First-principles data

cubic Laves phase HoPt2
functional: DFT (LDA)
mean atomic volume: 17.6 Å³/atom
experiment: volume 18.19 Å³/atom (diffraction)